DFT results

monoclinic Al₄N₃P in #6, biaxially strained by +0.5% in the (001) plane by DFT-PBE => lattice constant a 5.354 Å, lattice constant b 3.316 Å, lattice constant c 5.770 Å, density 2.933 g/cm³, mean distance to the nearest neighbour 1.963 Å, shortest distance from N to its first shell of neighbours 1.872 Å
rhombohedral GaS in #166 by PBE+D3(BJ) => lattice constant a 3.616 Å, lattice constant c 23.08 Å, density 3.880 g/cm³, mean distance to the nearest neighbour 2.358 Å, shortest distance from Ga to another atom 2.358 Å [expt.: a = 3.605, c = 23.45 Å (3-layer polytype, powder X-ray diffraction); GaS (P63/mmc): density 3.86 g/cm³ (298 K)]
monoclinic Hf₂SSe₂Te in #8 by PBE+D3(BJ) => lattice constant a 14.11 Å, lattice constant b 3.721 Å, lattice constant c 6.454 Å, density 7.427 g/cm³, mean distance to the nearest neighbour 2.637 Å, β of the conventional cell 117.1 °
tetragonal LaPdInO₄ in #107, external pressure of 4 GPa by DFT-PBE => lattice constant a 3.969 Å, lattice constant c 11.94 Å, density 7.486 g/cm³, mean distance to the nearest neighbour 2.155 Å, shortest distance from In to its first shell of neighbours 2.228 Å, longest distance from In to its first shell of neighbours 2.228 Å
tetragonal LaYGa₂O₆ in #123, external pressure of 4 GPa by DFT-PBEsol => lattice constant a 3.803 Å, lattice constant c 7.599 Å, density 6.999 g/cm³, mean distance to the nearest neighbour 2.050 Å, shortest distance from O to its first shell of neighbours 1.876 Å, longest distance from O to its first shell of neighbours 1.924 Å
monoclinic GaAl₂Sb₃ in #8, atomic ordering with Imm2 symmetry by DFT-PBE => lattice constant a 7.624 Å, lattice constant b 13.21 Å, lattice constant c 4.404 Å, density 4.486 g/cm³, mean distance to the nearest neighbour 2.694 Å
trigonal CdHgSe₂ in #156, biaxially strained by -0.5% in the (0001) plane by DFT-r2SCAN => lattice constant a 4.341 Å, lattice constant c 7.148 Å, density 6.704 g/cm³, mean distance to the nearest neighbour 2.662 Å, shortest distance from Se to its first shell of neighbours 2.654 Å, longest distance from Se to its first shell of neighbours 2.680 Å
C36 NbCo₂ in #194, external pressure of 10 GPa by DFT-r2SCAN => lattice constant a 4.662 Å, lattice constant c 15.21 Å, density 9.781 g/cm³, mean distance to the nearest neighbour 2.456 Å, shortest distance from Co to its first shell of neighbours 2.309 Å, longest distance from Co to its first shell of neighbours 2.352 Å [expt.: NbCo2 (C36, P63/mmc) at ambient pressure: a = 4.74, c = 15.46 Å]
Fe3Co2Ni2 in Cm, +1.5% biaxial strain in the (010) plane by DFT-PBEsol => lattice constant a 8.519 Å, lattice constant b 3.912 Å, lattice constant c 4.677 Å, density 8.630 g/cm³, mean distance to the nearest neighbour 2.384 Å, shortest distance from Ni to its first shell of neighbours 2.378 Å
monoclinic In₈As₅Sb₃ in #6, biaxially strained by +3% in the (100) plane by DFT-PBE => lattice constant a 8.849 Å, lattice constant b 4.633 Å, lattice constant c 13.07 Å, density 5.138 g/cm³, mean distance to the nearest neighbour 2.737 Å, shortest distance from In to its first shell of neighbours 2.683 Å
dhcp Pd, biaxially strained by +2% in the (0001) plane by DFT-PBE => lattice constant a 2.834 Å, lattice constant c 8.990 Å, density 11.30 g/cm³, mean distance to the nearest neighbour 2.780 Å, shortest distance from Pd to its first shell of neighbours 2.780 Å, longest distance from Pd to its first shell of neighbours 2.834 Å [expt.: unstrained Pd (cubic, Fm-3m): density 12.02 g/cm³ (293 K)]
orthorhombic GaAlAsBi in #24 by DFT-r2SCAN => lattice constant a 6.017 Å, lattice constant b 6.023 Å, lattice constant c 11.93 Å, density 5.848 g/cm³, mean distance to the nearest neighbour 2.542 Å, shortest distance from Al to its first shell of neighbours 2.477 Å
rutile PtO2 in P42/mnm by DFT-PBEsol => lattice constant a 4.515 Å, lattice constant c 3.198 Å, density 11.57 g/cm³, mean distance to the nearest neighbour 1.977 Å [expt.: a = 4.485, c = 3.13 Å (powder); PtO2 (phase not stated): density 10200 kg/m³, or 10.2 g/cm³ (298 K)]
trigonal InGaNAs in #156 by DFT-PBEsol => lattice constant a 3.713 Å, lattice constant c 12.66 Å, density 6.010 g/cm³, mean distance to the nearest neighbour 2.191 Å
trigonal Cd₂Au₂O₅ in #164 by PBE+D3(BJ) => lattice constant a 3.421 Å, lattice constant c 11.58 Å, density 9.884 g/cm³, mean distance to the nearest neighbour 2.258 Å
rhombohedral HgAlO₂ in #166, external pressure of 4 GPa by DFT-PBEsol => lattice constant a 2.860 Å, lattice constant c 19.05 Å, density 9.584 g/cm³, mean distance to the nearest neighbour 2.124 Å, shortest distance from Al to its first shell of neighbours 1.913 Å, longest distance from Al to its first shell of neighbours 1.913 Å